First-principles data

Task: estimate the evGW@r2SCAN result for CsCu₂Cl₂I [#11].
Answer: computed smallest direct gap 4.180 eV

Task: estimate the HSE06 result for rock-salt cadmium monosulfide [#225] (-0.5% strain applied along the [110] axis).
Answer: computed smallest direct gap 2.738 eV
As measured, unstrained CdS (wurtzite, P63mc) has a band gap of 2.42 eV (at Γ).

Task: estimate the DD-RSH-CAM result for Mg₃Zn₂Se₂Te₃ [#160] ((101̄0) in-plane biaxial strain of +3%, no out-of-plane cell relaxation).
Answer: computed smallest direct gap 2.136 eV

Task: estimate the HSE06 result for KBaBiWO6 [F-43m].
Answer: computed smallest direct gap 3.045 eV

Task: estimate the SCAN result for Cs2RbAlF6 [Fm-3m].
Answer: computed smallest direct gap 7.596 eV

Task: estimate the HSE06 result for Sc₃InN₄ [#12].
Answer: computed smallest direct gap 2.416 eV

Q: What does HSE06 give for MgHg₃Te₄ [#215] (remark: doubtful: differences from other cells or methods may come from unequal k-meshes, smearings or other settings)?
A: The computed smallest direct gap is 0.732 eV.

Q: What does DD-r2SCANH give for Be₂SSe [#115]?
A: The computed smallest direct gap is 4.186 eV.

Q: What does r2SCANh give for ScAlN2 [R-3m] (-2.4% uniaxial strain along [11-20])?
A: The computed smallest direct gap is 3.704 eV.

Q: What does EV93 give for Nb₂MoO₈ [#1]?
A: The computed smallest direct gap is 2.601 eV.

Task: estimate the r²SCAN result for Ba₂SSe [#166] (-2.4% [0001] uniaxial strain, lateral dimensions fixed).
Answer: computed smallest direct gap 2.567 eV

Task: estimate the HSE06 result for alpha-stannous sulfide.
Answer: computed smallest direct gap 1.734 eV
In the lab, SnS (Pnma) shows a smallest direct gap of 1.5 eV (orthorhombic alpha).

Task: estimate the HSE06 result for InGa₄AlSb₆ [#156] (-3% strain applied along the [112̄0] axis).
Answer: computed smallest direct gap 0.387 eV, ΔE vs. the undeformed cell 7.483 meV/atom and uniaxial tensile stress (negative in compression) -2.713 GPa

Q: What does B3LYP+SOC give for Ga₈TeSe₇ [#156] (-1.5% strain applied along the [112̄0] axis)?
A: The computed smallest direct gap is 1.396 eV.

Q: What does LDA give for CuAl3As2Se2 [P-4m2] (on the lattice of CuAl3As2Te2)?
A: The computed smallest direct gap is 0.378 eV.

Task: estimate the PBEsol result for InGaB₂N₄ [#121].
Answer: computed smallest direct gap 1.954 eV

Q: What does evGW0@r2SCAN give for AsNO [Cc]?
A: The computed smallest direct gap is 5.836 eV.

Q: What does vdW-DF give for HgTlAs3O6 [R3]?
A: The computed smallest direct gap is 1.895 eV.

Task: estimate the LDA result for Rb₂H₂S [#139].
Answer: computed smallest direct gap 3.188 eV

Q: What does HSE06 give for lithium hexafluorotitanate [#162]?
A: The computed smallest direct gap is 6.982 eV.

Task: estimate the HSE06 result for wurtzite zinc monoselenide ((101̄0) in-plane biaxial strain of -4.5%, no out-of-plane cell relaxation).
Answer: computed smallest direct gap 2.844 eV
Experiment gives unstrained ZnSe (wurtzite, P63mc) a band gap of 2.83 eV (300 K, direct).

Q: What does r²SCAN give for ZnGa₂SiN₄ [#121]?
A: The computed smallest direct gap is 3.006 eV.

Q: What does HISS give for BeCdSeTe [#25] (biaxial ε∥ = +1.5%, (100) plane)?
A: The computed smallest direct gap is 1.960 eV, the ΔE vs. the undeformed cell is 4.174 meV/atom and the mean in-plane stress σ∥ (positive = tensile) is 1.748 GPa.

Task: estimate the HSE06 result for Rb₄Ta₃NbO₁₂ [#229] (constrained to the K₄Ta₃NbO₁₂ lattice).
Answer: computed smallest direct gap 3.354 eV

Q: What does HSE06 give for CsRbSbF5 [Amm2] (-1.6% biaxial strain in the (100) plane)?
A: The computed smallest direct gap is 6.220 eV.

Q: What does HSEsol give for In₂AlN₃ [#164] ((0001) in-plane biaxial strain of +2.4%, no out-of-plane cell relaxation)?
A: The computed smallest direct gap is 1.907 eV.

Q: What does TASK give for B₂NP [#31] (+1.8% shear deformation between [100] and [010])?
A: The computed smallest direct gap is 0.917 eV.

Task: estimate the GAM result for TiPt₂S₃Se₃ [#8] ((001) in-plane biaxial strain of -2.25%, no out-of-plane cell relaxation).
Answer: computed smallest direct gap 0.428 eV

Q: What does PBEsol+D3 give for Zn₄Sn₃GeN₈ [#1]?
A: The computed smallest direct gap is 0.591 eV.

Task: estimate the HSE06 result for Pb₄S₂SeTe [#8].
Answer: computed smallest direct gap 0.966 eV

Q: What does HSE06 give for Ba2BiTaO6 [C2/m] (+2% uniaxial strain along [001], other dimensions held)?
A: The computed smallest direct gap is 3.507 eV.
In the lab, Ba2BiTaO6 (R-3) shows a band gap of 3.2 eV (film, 40 nm, optical absorption).

Q: What does HSE06 give for scheelite-type lanthanum orthoarsenate?
A: The computed smallest direct gap is 6.276 eV.